Computed values

compound & symmetry & expt. & method & result \\
\hline
CrB-type NiB & - & volume = 8.02 Å³/atom (diffraction) & GGA-PBEsol & cell volume per atom 7.8 Å^3/atom \\
CsCuZrS3 & No. 63 & - & LAK & formation enthalpy -1.51 eV/atom \\